Simulation summary

Within DFT (r2SCAN), Be2HgZnS4 [Cm, no. 8] is found to have a heat of formation of -0.80 eV per atom.
Within WC, barium zirconate (BaZrO3) [I4/mcm, no. 140] (remark: doubtful: it includes the strain energy of another functional's geometry) is found to have a heat of formation of -3.54 eV per atom. In experiments on BaZrO3 (cubic perovskite, Pm-3m), the formation enthalpy is -1780 kJ/mol (powder, 298.15 K, emf third-law analysis combined with binary oxide data).
Within SevenNet-l3i5 (machine-learned potential), SbInO3 [Pnma] is found to have a heat of formation of -1.36 eV per atom.
Within DFT (PBEsol), KTlCa2Br6 [R3] is found to have a heat of formation of -1.87 eV per atom.